Calculated properties

Q: What does DFT-r2SCAN give for Hf [P63/mmc]?
A: The mean atomic volume is 22 Å^3/atom.

Q: What does DFT-r2SCAN give for La2 Ru1 Sr1 [R3m]?
A: The mean atomic volume is 38 Å^3/atom.

Q: What does DFT-r2SCAN give for NiPtZn3Sn2 [P63/mmc]?
A: The mean atomic volume is 17 Å^3/atom.

Task: estimate the r²SCAN+rVV10 result for C6H4N2O2S3 [P21/c].
Answer: mean atomic volume 12 Å^3/atom
Experiment gives it a volume of 12.87 Å³/atom (100 K, diffraction).

Task: estimate the r²SCAN+rVV10 result for F2 I2 O6 S2 [P212121].
Answer: mean atomic volume 18 Å^3/atom

Task: estimate the DFT-r2SCAN result for Ag1 As4 La2 Pd3 [P-4m2].
Answer: mean atomic volume 20 Å^3/atom

Q: What does r²SCAN+rVV10 give for Pa1 Rb1 S2 [R-3m]?
A: The mean atomic volume is 27 Å^3/atom.

Task: estimate the DFT-r2SCAN result for Ga3 Mg2 Ru1 [P63/mmc].
Answer: mean atomic volume 17 Å^3/atom

Task: estimate the DFT-r2SCAN result for Ca2Au4Ga3Sb [P-4m2].
Answer: mean atomic volume 21 Å^3/atom

Task: estimate the DFT-r2SCAN result for Ag1 Al3 La1 [Cmcm].
Answer: mean atomic volume 21 Å^3/atom

Q: What does DFT-r2SCAN give for Ba1 O5 Si1 Zr1 [C2/c]?
A: The mean atomic volume is 14 Å^3/atom.

Q: What does r²SCAN+rVV10 give for Ca2 P1 Rb2 Sb1 [P4mm]?
A: The mean atomic volume is 36 Å^3/atom.

Q: What does DFT-r2SCAN give for Cu1 Hf4 P2 Pd1 [Pm]?
A: The mean atomic volume is 17 Å^3/atom.

Task: estimate the r²SCAN+rVV10 result for In5 Li1 Se8 [P-42m].
Answer: mean atomic volume 28 Å^3/atom

Q: What does r²SCAN+U give for Ba1 Cr2 La2 O9 Ti1 [Cmmm]?
A: The mean atomic volume is 12 Å^3/atom.

Q: What does DFT-r2SCAN give for La2 O7 Ta1 Y1 [Cmcm]?
A: The mean atomic volume is 15 Å^3/atom.